First-principles data

Crystal & Space group & Case & observed & Functional & Remark & Result \\
\hline
rhombohedral GeTe & - & - & a = 4.156, c = 10.663 Å (rhombohedral), density = 6.2 g/cm³ & PBEsol & - & cell length a 4.163 Å; c-axis lattice parameter 10.48 Å; crystallographic density Dx 6.339 g/cc; mean nearest-neighbor separation 2.829 Å; minimum first-shell distance around Ge 2.829 Å; distance from Ge to its farthest first-shell neighbor 3.128 Å \\
CaMgSeTe & R3m, No. 160 & - & - & PET-OMat-S (machine-learned potential) & - & c44 28.18 GPa \\
MgZnO2 & Pmc2_1, No. 26 & +3% uniaxial deformation along [100] & MgZnO2 (alloy, P63mc): band gap = 4.5 eV (film) & PBEsol & - & calculated bandgap energy 1.98 eV \\
Sn15C & Amm2, No. 38 & - & - & PBEsol & doubtful: it includes the strain energy of another functional's geometry & ΔHf 0.21 eV atom⁻¹ \\